Computed values

Within DFT-PBEsol, Sr2SH2 (space group #164) is found to have a volume of 20.3 Å3/atom.
Within DFT-r2SCAN, MgHgTe2 (space group Cm) is found to have a volume of 34.6 Å3/atom.
YRu2AsSi (space group #107) was studied in DFT-PBEsol, where its volume equals 16.6 Å3/atom.
Within DFT-PBEsol, Al2BP3 (space group #119) is found to have a volume of 17.3 Å3/atom.
TaNbPt2S6Se2 (space group #8) (-3% biaxial strain parallel to (001)) was studied in r2SCAN+D3(BJ), where its volume equals 18.7 Å3/atom.
CdInAlO4 (space group #74) was studied in r2SCAN+D3(BJ)-ATM, where its volume equals 12.0 Å3/atom.
Rh3Zn2Sb (space group P-3m1) was studied in PET-OMat-S (machine-learned potential), where its volume equals 15.0 Å3/atom.
GaY2ScN4 (space group Cm) was studied in DFT-HSE06, where its volume equals 12.7 Å3/atom.
Within DFT-r2SCAN, In5Ni (space group #123) is found to have a volume of 22.6 Å3/atom.
Ir2PdGe3 (space group #123) was studied in r2SCAN+SOC, where its volume equals 14.9 Å3/atom.
SrAg5 (space group #216) (pressurized to 0.5 GPa) was studied in DFT-r2SCAN, where its volume equals 20.7 Å3/atom. Measurements on SrAg5 (P6/mmm) at ambient pressure find a volume of 21.47 Å³/atom (diffraction).
Within WC, GaAl5SbAs5 (space group #156) (-1.5% biaxial strain parallel to (0001)) is found to have a volume of 23.4 Å3/atom.
Within PBEsol+D3, SrMg2As2 (space group #164) is found to have a volume of 24.3 Å3/atom.
ZrGe (zirconium monogermanide) (space group #225) was studied in rSCAN, where its volume equals 20.4 Å3/atom.
Ba2In2O5 (space group Ima2) (-1.2% uniaxial strain along [100]) was studied in PET-MAD-S 1.6 (machine-learned potential), where its volume equals 17.0 Å3/atom. In experiments on unstrained Ba2In2O5 (Ima2), the volume is 16.97 Å³/atom (diffraction).
Within DFT-PBEsol, SiGe (space group #51) is found to have a volume of 21.3 Å3/atom.